Computed values

HSE06@PBE predicts that 2H-AuAlO2 [P63/mmc] (-1% biaxial strain in the (0001) plane) has a computed minimum direct band gap of 2.394 eV.
DFT (r2SCAN) predicts that hexagonal AlInO₃ [#194] has a computed E_gap of 3.0 eV.
rigid-ion Morse (force field) predicts that orthorhombic MgZn₂O₃ [#44] (-0.8% (001) biaxial strain) has a strain energy Es of 0.343 meV per atom and an average of the two in-plane principal stresses (tension taken as positive) of -0.608 GPa.
RPBE gives rhombohedral ordered Cd₀.₅Zn₀.₅Se [#160] (+2% (0001) biaxial strain) a strain energy Es of 5.408 meV per atom and an average of the two in-plane principal stresses (tension taken as positive) of 1.542 GPa.
DFT (PBE) predicts that ReB4 [Immm] has a maximum first-shell bond length around rhenium of 2.304 Å.
r²SCAN+D3(BJ) gives Ba2C [R-3m] a mean atomic volume of 36 Å^3/atom.
WC gives Re2Se3Te [P3m1] a density of states N(E) averaged over approximately EF ± 0.4 eV of 0.774 states/eV per atom and a maximum local spin moment of 0.000 μ_B.
PBE+D3(BJ) gives MgO [Fm-3m] (-0.75% uniaxial strain along [110]) a mean atomic volume of 9 Å^3/atom. As measured, unstrained MgO (Fm-3m) has a volume of 9.34 Å³/atom (300 K, diffraction).
DFT (PBEsol) predicts that antiperovskite Co₃SnC (FM) has a density of states N(E) averaged over approximately EF ± 0.2 eV of 0.822 states/eV per atom, a spin polarization near the Fermi level of -7.68 % and a maximum local spin moment of 0.518 μ_B.
PBE+D3(BJ) predicts that rhombohedral Bi₂TeI [#166] (-1.2% (0001) biaxial strain) has a computed E_gap of 0.0 eV.
PBE+D3(BJ) gives orthorhombic SnSe₂ [#72] (+0.5% [100] uniaxial strain) a mean atomic volume of 32 Å^3/atom. As measured, unstrained SnSe2 (P-3m1) has a volume of 25.73 Å³/atom (diffraction).
PBE0@PBE gives tetragonal BaPbSr₂Hf₄O₁₂ [#139] a computed minimum direct band gap of 5.868 eV.
DFT (PBEsol) predicts that ZrTi2VSi4 [Pmmm] (at 20 GPa) has a maximum first-shell bond length around titanium of 2.824 Å and a volume change of -10.52 %.
TASK gives monoclinic Sn₂Ge₂Se₃Te [#6] a hole effective mass (harmonic mean over directions) of 0.340 mₑ.
SevenNet-0 (machine-learned potential) predicts that HfZrN2 [P4/mmm] (at 3 GPa) has a minimum optical phonon frequency ω_min at the Γ point (imaginary modes negative) of -26.35 cm-1.
PBE+D3(BJ) predicts that SnSiO4 [Cmmm] (-3% biaxial strain in the (001) plane) has a mean atomic volume of 10 Å^3/atom.